Q: What does MACE-MPA-0 (machine-learned potential) give for ordered Hf$_{0.25}$Ti$_{0.75}$O$_2$ (R$\bar{3}$m, No. 166)?
A: The cell volume per atom is 9.8 Å³ per atom.

Task: estimate the hybrid DFT (HSE06) result for CaIrPd (Imma, No. 74).
Answer: cell volume per atom 18.3 Å³ per atom

Task: estimate the hybrid DFT (HSE06) result for Sc$_3$Mn$_2$Ag (P4/mmm, No. 123) (remark: doubtful: it relaxed to a cell whose proportions differ from the given one's by over 8%).
Answer: cell volume per atom 20.6 Å³ per atom

Task: estimate the PET-MAD-S 1.6 (machine-learned potential) result for BeK$_2$SiTeSe$_3$ (P1, No. 1).
Answer: cell volume per atom 27.8 Å³ per atom

Task: estimate the OFR2 result for L11 PtCu (R$\bar{3}$m, No. 166) ((10$\bar{1}$0) in-plane biaxial strain of -0.8%).
Answer: cell volume per atom 13.3 Å³ per atom

Q: What does DFT (r2SCAN) give for Na$_2$CuSbS$_4$ (Pmm2, No. 25)?
A: The cell volume per atom is 25.0 Å³ per atom.

Q: What does DFT (LDA) give for ordered In$_{0.625}$Ga$_{0.375}$Bi (C2/m, No. 12)?
A: The cell volume per atom is 27.8 Å³ per atom.

Q: What does MACE-MPA-0 (machine-learned potential) give for orthorhombic CZSiS?
A: The cell volume per atom is 18.5 Å³ per atom.
In experiments on it, the volume is 18.26 Å³/atom (296 K, diffraction).

Task: estimate the BEEF-vdW result for molybdenum tetrafluoride oxide (C2/c, No. 15).
Answer: cell volume per atom 16.0 Å³ per atom
As measured, MoOF4 (P21/c) has a volume of 15.25 Å³/atom (diffraction).

Task: estimate the MACE-MPA-0 (machine-learned potential) result for PtNi3Al4 (Im-3m).
Answer: cell volume per atom 12.8 Å³ per atom

Q: What does r2SCAN+D3(BJ) give for Si$_2$HCl$_5$ (P2$_1$/c, No. 14) (P = 0.5 GPa)?
A: The cell volume per atom is 24.7 Å³ per atom.

Q: What does MACE-MPA-0+D3(BJ) (machine-learned potential) give for C20H17N3O3 (P1) (at 0.5 GPa)?
A: The cell volume per atom is 9.8 Å³ per atom.
In experiments on C20H17N3O3 (P1) at ambient pressure, the volume is 10.45 Å³/atom (293 K, diffraction).

Task: estimate the DFT (PBEsol) result for PtCu$_3$Al$_6$ (P3m1, No. 156) ((0001) in-plane biaxial strain of +2.4%).
Answer: cell volume per atom 15.5 Å³ per atom

Q: What does hybrid DFT (HSE06) give for BaSiP$_2$O$_8$ (C2/m, No. 12) ((001) in-plane biaxial strain of -1.6%)?
A: The cell volume per atom is 12.3 Å³ per atom.

Task: estimate the rev-vdW-DF2 result for PS$_3$F (Pc, No. 7) ((100) in-plane biaxial strain of +3.6%).
Answer: cell volume per atom 23.6 Å³ per atom

Task: estimate the DFT (r2SCAN) result for CaPt$_2$AlSi (P4/nmm, No. 129).
Answer: cell volume per atom 17.9 Å³ per atom

Task: estimate the hybrid DFT (HSE06) result for Zr$_2$CdN (Cmcm, No. 63).
Answer: cell volume per atom 16.9 Å³ per atom

Task: estimate the WC result for bcc elemental silicon (Im$\bar{3}$m, No. 229).
Answer: cell volume per atom 14.4 Å³ per atom
Experimentally, Si (Fd-3m) has a volume of 20.02 Å³/atom (diffraction).

Task: estimate the DFT (PBEsol) result for LaIrSbO$_6$ (P312, No. 149) ((0001) in-plane biaxial strain of -1.5%).
Answer: cell volume per atom 13.7 Å³ per atom

Task: estimate the DFT (r2SCAN) result for RhPtAgAl (F$\bar{4}$3m, No. 216) (P = 15 GPa).
Answer: cell volume per atom 14.1 Å³ per atom

Task: estimate the hybrid DFT (HSE06) result for IrNiCu2 (C2/m) (-2% biaxial strain in the (100) plane).
Answer: cell volume per atom 11.8 Å³ per atom

Q: What does DFT (PBEsol) give for MoP (P-6m2)?
A: The cell volume per atom is 14.1 Å³ per atom.
In experiments on it, the volume is 14.35 Å³/atom (diffraction).

Task: estimate the vdW-DF-cx result for dipotassium hexafluorostannate (P$\bar{3}$m1, No. 164).
Answer: cell volume per atom 15.7 Å³ per atom

Q: What does rVV10 give for C$_8$H$_{20}$AsLiO$_4$ (C2/c, No. 15) (P = 9 GPa)?
A: The cell volume per atom is 6.6 Å³ per atom.